First-principles data

Crystal	Symmetry	System	Theory	Result	lab value
Ti6InBi	P-6m2	-	GGA-PBEsol	D(E) averaged from about 0.4 eV below to about 0.4 eV above E$_{F}$ 1.285 states/eV per atom; maximum zone-centre phonon frequency ω$_{max}$ of the modelled cell 261.6 1/cm	-
CuNb$_{2}$S$_{5}$O	P1	+3% uniaxial strain parallel to [010]	PET-OMAD-S (machine-learned potential)	lowest zone-center optical phonon frequency (negative if imaginary) 86.12 1/cm	-
GeSi$_{8}$C	R3m	+0.5% equibiaxial strain in (10$\bar{1}$0)	r²SCAN	mean atomic volume 19 Å³/atom	-
YIr	P6$_{3}$/mmc	-	MACE-MPA-0 (machine-learned potential)	mean atomic volume 23 Å³/atom	YIr (Pm-3m): volume 19.65 Å³/atom (diffraction)